Computed values

| crystal | symmetry | system | experiment | functional | remark | result |
|---|---|---|---|---|---|---|
| γ-TiCu | No. 129 | under 3 GPa pressure | TiCu (amorphous) at ambient pressure: density = 6.25 g/cm³; TiCu (B11, P4/nmm) at ambient pressure: a = 3.108 Å | PBEsol | - | lattice constant a 3.056 Å; lattice constant c 5.806 Å; density 6.823 g/cm³; mean distance to the nearest neighbour 2.549 Å; shortest distance from Ti to its first shell of neighbours 2.589 Å; longest distance from Ti to its first shell of neighbours 3.105 Å |
| HfSeO | - | isolated sheet | - | PBEsol | doubtful | ionization energy 3.60 eV |
| Si2GeO6 | No. 21 | - | - | PBE0@PBE | - | calculated smallest direct gap 7.482 eV |
| ScAlN2 | No. 187 | in the unit cell of GaAlN2 | - | PBE | without LO-TO splitting | highest zone-center phonon frequency 841 cm-1 |
| tetragonal lead titanium oxide | No. 99 | - | highest zone-centre phonon = 626.8 cm⁻¹ (tetragonal perovskite, ceramic, 300 K, unpolarised Raman) | PBEsol | without LO-TO splitting | highest zone-center phonon frequency 653 cm-1 |
| thallium hexachlorostannate | No. 225 | - | a = 9.97 Å (K2PtCl6 type) | PBE | - | lattice constant a 10.28 Å; density 4.531 g/cm³; mean distance to the nearest neighbour 2.729 Å; shortest distance from Tl to its first shell of neighbours 3.634 Å; longest distance from Tl to its first shell of neighbours 3.634 Å |
| C3Si | R3m | - | - | HSE06@PBE | - | calculated smallest direct gap 4.231 eV |
| TaRe | Cmmm | +1% uniaxial strain along [010], other dimensions held | - | r2SCAN | - | density of states within about 0.2 eV of the Fermi level 0.460 states/eV per atom; mean Fermi velocity 7.326 10⁵ m/s |